Simulation summary

- orthorhombic ZnGeN2 (space group Pna21), on the r2SCAN structure: HISS calculated smallest direct gap 4.11 eV [lab value: band gap 3.42 eV (powder)]
- monoclinic tungsten trioxide (space group P21/c, no. 14), geometry: r2SCAN: QSGW with the vertex calculated smallest direct gap 3.82 eV [lab value: smallest direct gap 3.5 eV (direct optical gap, photoelectrochemical)]